DFT results

## monoclinic Ga2In3P4Sb (Cm, monoclinic), +0.75% shear deformation between [100] and [010]
MACE-MPA-0 (machine-learned potential) results
lowest Γ-point phonon frequency excluding acoustic modes (imaginary reported as negative): 59.00 cm-1

## triclinic I8BrCl3 (P1, triclinic), -0.75% (100) biaxial strain
DD-r2SCANH results
theoretical energy band gap: 2.6 eV

## tilasite (MgCaAsO4F)
SevenNet-l3i5 (machine-learned potential) results
volume per atom: 13 A^3/atom
measured: volume 12.11 Å³/atom (diffraction)

## trigonal cesium hexachlorotitanate (P-3m1, trigonal)
DFT (PBEsol) results
lowest Γ-point phonon frequency excluding acoustic modes (imaginary reported as negative): 42.13 cm-1
mean electronic dielectric constant ε∞: 3.511
orientationally averaged refractive index in the long-wavelength limit: 1.874
birefringence Δn (ne − no): -0.017